First-principles data

Task: estimate the the study of a defect (r²SCAN, along one configuration coordinate) result for nitrogen substituting for oxygen in NbTaLi2O6 (No. 146).
Answer: defect Huang-Rhys factor S 19.4 and acceptor-related photoluminescence bandwidth (room temperature) 0.721 eV

Q: What does r²SCAN give for TaCuO3 (No. 12)?
A: The interband spacing to the next-higher band at the electron band edge is 0.56 eV, the minimum splitting between the top two valence bands near the VBM is 0.00 eV, the minimum eigenvalue of the hole effective-mass tensor is 14.13 m₀, the mh* along the heaviest direction is 36.64 m₀, the magnitude of the exchange splitting of the valence band edge is 0.00 eV and the VB1–VB2 splitting at the VBM is 0.31 eV.

Task: estimate the r²SCAN result for Sn3SrSe4 (No. 166).
Answer: high-frequency dielectric constant ε∞ (r2SCAN) 14.69

Q: What does r²SCAN give for the (001) surface of HfZrO (P21/c)?
A: The surface formation energy is 2.03 J/m2.

Task: estimate the band alignment in G0W0 (on r²SCAN's bands) result for a (100) slab of SnSrO2 (No. 59) (atoms: as cut).
Answer: IP (G0W0) 5.44 eV and depth of the G0W0 quasiparticle conduction band edge below the vacuum level 3.01 eV

Task: estimate the r²SCAN+rVV10 result for TlRbS4 (No. 125).
Answer: volume per atom 25.2 Å³ per atom

Task: estimate the DD-r²SCANH with spin-orbit coupling result for TaZn2N3 (No. 36).
Answer: DD-r²SCANH Eg(min. direct) − Eg(fundamental) 0.07 eV

Q: What does HSE give for Rb2Ge2S5 (No. 15)?
A: The calculated band-gap energy is 3.58 eV.

Q: What does r²SCAN+rVV10 give for TcPb31Se32 (No. 139)?
A: The formation enthalpy is -0.63 eV/atom.

Q: What does LDA give for a (331) slab of Heusler AlPd2Sc?
A: The surface formation energy is 1.72 J/m2.

Task: estimate the DD-r²SCANH with spin-orbit coupling result for monoclinic BiSrO3.
Answer: calculated band-gap energy 1.55 eV

As measured, MgSnN2 (alloy, Fm-3m) has a band gap of 2.3 eV.
Q: What does r²SCANh give for orthorhombic magnesium tin nitride?
A: The calculated band-gap energy is 2.26 eV.

Q: What does r²SCAN give for a (1-21) slab of In8Bi8CaSr7Ba8O48 (No. 1) (remark: may be polar)?
A: The surface formation energy is 1.17 J/m2.

Q: What does an optimally tuned hybrid (PBE-based) give for SrB2O4 (Pbcn)?
A: The SR exact-exchange weight from optimal tuning is 36.4 % and the WF spread Ω for the orbital used to tune the hybrid is 1.11 Å².

Task: estimate the HSE result for InScS3 (No. 141).
Answer: calculated band-gap energy 2.43 eV

Q: What does r²SCANh give for FeAsSe (No. 14)?
A: The formation enthalpy is -0.07 eV/atom.

Q: What does r²SCAN give for a neutral missing oxygen atom in LiNbO3-type lead nickelate?
A: The net moment change per monovacancy (ΔM_vac) is 0.01 μ_B.

Q: What does r²SCAN+U give for the (11-20) surface of MnZrO3 (R3c)?
A: The ionization energy is 5.61 eV.

Task: estimate the r²SCAN+rVV10 result for Pb3AuRb (No. 107).
Answer: mass density 9.46 g/cm^3, formation energy with respect to competing phases 2 meV/atom, energy of cohesion 3.01 eV/atom and D(EF) 0.47 per eV per atom

Q: What does HSE give for Zn5SeS4 (No. 119)?
A: The formation enthalpy is -0.95 eV/atom.

Task: estimate the the RPA on formation and cohesion (on r²SCAN's orbitals) result for HgAg2GeSeS3 (No. 8).
Answer: E_f (RPA) -0.26 eV/atom and E_coh (RPA) 2.80 eV/atom

Q: What does the study of a defect (r²SCAN, against HSE06's band edges, with one trapped carrier's self-interaction removed) give for sodium substituting for magnesium in ZnMgO2 (No. 156)?
A: The ΔEf of the defect at midgap under optimal growth conditions for its formation is 0.76 eV.

Q: What does G0W0@r²SCAN give for MgCd2ZnTe4 (I-4)?
A: The calculated Eg^G₀W₀ is 2.51 eV.

Q: What does r²SCAN+rVV10 give for RuGdCa2O6 (No. 12)?
A: The magnetic moment per atom is 0.00 μ_B/atom.